DFT results

crystal; space group; system; method; result; measured
Sn₂ScKO₆; P4/mmm; -; GGA-PBE; "lattice parameter a 4.033 angstrom; c-axis lattice parameter 8.136 angstrom; volumetric mass density 5.238 g cm⁻³; mean NN distance 2.176 angstrom"; -
NiCd2Al; Pm; -; GGA-PBEsol; "lattice parameter a 6.816 angstrom; unit-cell parameter b 2.948 angstrom; c-axis lattice parameter 6.835 angstrom; volumetric mass density 7.521 g cm⁻³; mean NN distance 2.532 angstrom; conventional-cell β 93.21 degrees"; -
RuMo; P6̄m2; -1.2% biaxial strain in the (0001) plane; GGA-PBEsol; "lattice parameter a 2.706 angstrom; c-axis lattice parameter 4.432 angstrom; volumetric mass density 11.64 g cm⁻³; mean NN distance 2.706 angstrom; smallest first-neighbour distance of ruthenium 2.706 angstrom; largest Ru–ligand distance in the first coordination shell 2.712 angstrom"; -
Mg3As2; Pn-3m; -; r²SCAN; "lattice parameter a 6.163 angstrom; volumetric mass density 3.161 g cm⁻³; mean NN distance 2.669 angstrom; smallest first-neighbour distance of arsenic 2.669 angstrom; largest As–ligand distance in the first coordination shell 2.669 angstrom"; "a = 6.1 Å (diffraction); Mg3As2 (Mn2O3 type, Ia-3): density = 3.148 g/cm³"